First-principles data

GaIn₂PSb₂ in I4̄m2, No. 119, -1% uniaxial strain along [001] by PBEsol => volume 29.3 Å³ per atom
IrPtSi2 in Pmn21 by PBE => volume 14.9 Å³ per atom
ordered GaSe₀.₈₇₅S₀.₁₂₅ in P3m1, No. 156, at 1.5 GPa by PBE+D3(BJ) => lattice constant a 3.728 Å, lattice constant c 30.79 Å, density 5.120 g/cm³, mean distance to the nearest neighbour 2.440 Å, shortest distance from Ga to its first shell of neighbours 2.385 Å, longest distance from Ga to its first shell of neighbours 2.464 Å
ordered WSe₁.₇₅S₀.₂₅, 2D sheet by PBE0@PBE (remark: doubtful) => electron affinity 2.82 eV
YInGaN3 in Imm2 by PBE (remark: doubtful) => hole mass (harmonic mean over directions) 0.493 m_e
SnHfO₄ in Cmmm, No. 65 by WC => theoretical band gap 2.31 eV
IrPd in R3̄m, No. 166, -1.2% biaxial strain in the (0001) plane by r²SCAN => volume 14.4 Å³ per atom
RhRu₃ in P6̄m2, No. 187 by PET-MAD-S 1.6 (machine-learned potential) => volume 13.6 Å³ per atom
La2PtPdBi2 in R3m by SevenNet-0 (machine-learned potential) => formation energy -1.02 eV per atom
Zn4Se3Te in Cm by MACE-MPA-0+D3(BJ) (machine-learned potential) => formation energy -0.60 eV per atom
TiHf2S6, sheet by PBEsol => electron affinity 5.58 eV
AlBi₃O₆ in R3, No. 146 by PBEsol => formation energy -1.64 eV per atom
Cu₂NiCo₃ in Cm, No. 8, +2% uniaxial strain along [010] by PBEsol => net magnetic moment 0.93 μB per atom
HfSnS4 in P3m1, +1.5% shear strain between [1-100] and [11-20] by HSE06@PBE => theoretical smallest direct gap 2.663 eV
ordered Ge₀.₁₂₅Si₀.₈₇₅C in P3m1, No. 156, -0.75% uniaxial strain along [0001] by PBE => mean electron effective mass 0.35 electron masses
MgZn5O6 in R3 by SevenNet-0 (machine-learned potential) => formation energy -1.67 eV per atom
Pt₃Fe in P4/mmm, No. 123, at 4.5 GPa by PW91 => density of states within about 0.4 eV of the Fermi level 0.983 states/eV per atom, largest spin moment on one atom 3.131 μB [experiment: Pt3Fe (Cu3Au type, Pm-3m) at ambient pressure: ordered moment 3.3 μB (for Fe, 0 K, saturation moment)]
Ga₂AlYN₄ in I4̄, No. 82, -1.6% uniaxial strain along [001] by PBEsol => volume 12.5 Å³ per atom
orthorhombic tridymite (silica) in C222₁, No. 20 by r²SCAN => lattice constant a 4.959 Å, lattice constant b 8.820 Å, lattice constant c 8.258 Å, density 2.210 g/cm³, mean distance to the nearest neighbour 1.607 Å [experiment: a = 5.034, b = 8.755, c = 8.212 Å (diffraction, on the paper's own axes), density 2.26 g/cm³ (α-tridymite)]
SnTiTe in P3m1, No. 156 by PBE => volume 25.1 Å³ per atom
Sn₃Pd₃Cu₂Au₄ in P3m1, No. 156 by PBE => formation energy 0.03 eV per atom
MoTaSe₂Te₂ in P3m1, No. 156 by WC => density of states within about 0.2 eV of the Fermi level 0.515 states/eV per atom
ordered MoS₀.₂₅Se₁.₇₅ in Pm, No. 6, -3% biaxial strain in the (001) plane by PET-MAD-S 1.6+D3(BJ) (machine-learned potential) => energy relative to the unstrained cell 23.81 meV/atom, mean in-plane stress, positive in tension -6.668 GPa
RuW in P4/mmm, No. 123 by PBEsol => lowest optical phonon at the zone centre (negative if imaginary) 146.8 cm⁻¹